| formula | symmetry | case | theory | V/N [Å3/atom] | experiment |
|---|---|---|---|---|---|
| L12 Pt3Cd | - | - | r2SCAN meta-GGA | 16 | - |
| CuHg2GaS4 | I-4 | - | r²SCAN+rVV10+SOC | 22 | - |
| Heusler ScCu2In | Fm-3m | - | HSE06 hybrid DFT | 16 | volume = 16.09 Å³/atom (diffraction) |
| Hf2Ti2O | P4/mmm | +2% [110] uniaxial strain | PBEsol+U | 16 | - |
| GaGe5 | P-3m1 | - | r2SCAN meta-GGA | 19 | - |
| spinel zinc gallate | Fd-3m | at 1.5 gigapascals | DFT (PBEsol) | 10 | - |
| beta-Ga2O3 | C2/m | - | rVV10 | 11 | volume = 10.44 Å³/atom (273 K, diffraction) |
| tetragonal lanthanum vanadate | I4_1/amd | at 1.5 gigapascals | DFT-LDA | 14 | LaVO4 (P21/c) at ambient pressure: volume = 13.90 Å³/atom (293 K, diffraction) |